Simulation summary

Task: estimate the DFT (r2SCAN) result for CuPt-ordered Ga2PAs (R3m) (remark: doubtful: it includes the strain energy of another functional's geometry).
Answer: ΔH_f -0.48 eV per atom

Q: What does DFT-LDA give for tetragonal In2AlNSb2 (I-4m2)?
A: The ΔH_f is 0.04 eV per atom.

Q: What does hybrid DFT (HSE06) give for a sheet of WSeTe (bilayer, one layer rotated by 180°, Te directly above W)?
A: The computed electronic band gap is 1.23 eV.

Task: estimate the optB86b-vdW result for a sheet of MoTe2 (remark: doubtful: it includes the strain energy of another functional's geometry).
Answer: ΔH_f -0.16 eV per atom

Q: What does GFN1-xTB (tight binding) give for InAl3As2P2 (Pmm2) (2 + 2 superlattice)?
A: The volume per atom is 22.6 A^3/atom.

Task: estimate the DFT (r2SCAN) result for monoclinic InGaPAs (Pm) (superlattice with 1/1 periodicity).
Answer: computed electronic band gap 0.53 eV

Q: What does vdW-DF2 give for a sheet of YCl (bilayer, parallel stacking, Cl over Cl)?
A: The bilayer binding energy is 0.189 J m-2.

Task: estimate the vdW-DF-cx result for hexagonal MoVS4 (P-6m2) (remark: doubtful: it includes the strain energy of another functional's geometry).
Answer: ΔH_f -1.15 eV per atom

Task: estimate the HSE06@PBE result for ferroelectric orthorhombic HfO2.
Answer: computed electronic band gap 6.30 eV
When HfO2 (monoclinic, P21/c) is measured, the band gap is 5.7 eV.

Task: estimate the DFT (PBE) result for LaYO3 (P3m1).
Answer: volume per atom 15.2 A^3/atom

Task: estimate the DFT-LDA result for triclinic HfSnCl8 (P-1) (superlattice with 2/2 periodicity) (remark: doubtful: it includes the strain energy of another functional's geometry).
Answer: ΔH_f -1.56 eV per atom

Task: estimate the HSE06@PBE result for a sheet of In2SeS (bilayer, one layer rotated by 180°, Se directly above In) (remark: doubtful).
Answer: CBM depth below vacuum 4.61 eV

Task: estimate the DFT (PBEsol) result for hexagonal KGeSb (P6_3mc).
Answer: ΔH_f -0.25 eV per atom

Q: What does DFT-LDA give for monoclinic TaP2 (C2/m) (remark: doubtful: it includes the strain energy of another functional's geometry)?
A: The ΔH_f is -0.77 eV per atom.

Task: estimate the DFT-LDA result for tetragonal Sn2Ge2SeSTe2 (P4mm) (superlattice with 1/1 periodicity) (remark: doubtful: it includes the strain energy of another functional's geometry).
Answer: ΔH_f -0.24 eV per atom

Q: What does DFT (PBEsol) give for orthorhombic AlAg (Pbcm) (superlattice with 2/2 periodicity)?
A: The volume per atom is 16.2 A^3/atom.
When AlAg (R-3m) is measured, the volume is 17.18 Å³/atom (diffraction).

Task: estimate the PBE+D4 result for hexagonal Ba3PBi (P6_3/mmc).
Answer: volume per atom 41.5 A^3/atom

Q: What does DFT (PBE) give for cubic W (Im-3m)?
A: The volume per atom is 16.2 A^3/atom.
When W (Im-3m) is measured, the volume is 15.85 Å³/atom (298 K, diffraction).

Q: What does DFT (PBE) give for tetragonal CoPt (P4/nmm) (superlattice with 2/2 periodicity)?
A: The ΔH_f is -0.05 eV per atom.
As measured, CoPt (P4/mmm) has a formation enthalpy of -25 kJ/mol (thermochemical compilation).

Q: What does DFT (PBEsol) give for orthorhombic NaAuO (Cmme) (remark: doubtful)?
A: The ΔH_f is -0.74 eV per atom.

Q: What does PBE+D3(BJ) give for a sheet of ZrS2 (bilayer, 0° twist, S over deeper-lying S)?
A: The cell length a is 3.635 angstrom, the mean NN distance is 2.557 angstrom, the thickness d from the bottommost to the topmost atom is 8.662 angstrom and the distance between the centres of the two layers is 5.741 angstrom.

Q: What does DFT (PBE) give for tetragonal MnCoPtNi (P4/mmm)?
A: The DOS within ~0.4 eV of E_F is 1.132 states/eV per atom, the DOS spin polarization near E_F is -5.22 % and the maximum local spin moment is 3.030 μ_B.

Q: What does PET-OMAD-S (machine-learned potential) give for chalcopyrite AgAlS2?
A: The ΔH_f is -0.76 eV per atom.

Task: estimate the DFT (r2SCAN) result for orthorhombic Mg2CdAsP (Pmm2) (superlattice with 1/1 periodicity).
Answer: DOS within ~0.4 eV of E_F 0.081 states/eV per atom

Q: What does PET-MAD-S 1.6 (machine-learned potential) give for trigonal Y2Ag2MgSn (P3m1) (superlattice with 1/1 periodicity)?
A: The Debye temperature from elastic wave velocities is 242.7 K.

Task: estimate the DFT (PBEsol) result for rhombohedral TaWN (R-3m) (superlattice with 4/4 periodicity).
Answer: volume per atom 12.6 A^3/atom

Task: estimate the MACE-MPA-0 (machine-learned potential) result for cubic AlCNi3 (Pm-3m).
Answer: ΔH_f -0.20 eV per atom

Task: estimate the DFT (PBE) result for orthorhombic Co2Pt3PdNi2 (Pmm2).
Answer: magnetization M 0.86 Bohr magnetons per atom

Q: What does WC give for triclinic HfZrCoP (P-1) (superlattice with 2/2 periodicity)?
A: The DOS within ~0.4 eV of E_F is 0.794 states/eV per atom.

Q: What does DFT (PBE) give for hexagonal HfTiZr2N4 (P-6m2) (superlattice with 3/3 periodicity)?
A: The DOS within ~0.4 eV of E_F is 0.287 states/eV per atom.

Q: What does DFT (PBE) give for LuYO3 (P3m1)?
A: The mass density is 7.833 g/cm³, the mean NN distance is 2.246 angstrom, the cell length a is 3.618 angstrom, the unit cell dimension c is 5.833 angstrom and the average nearest-neighbor distance around Lu (CN = 7) is 2.342 angstrom.

Task: estimate the DFT (PBE) result for cubic Mo3Ir (Pm-3n).
Answer: ΔH_f -0.11 eV per atom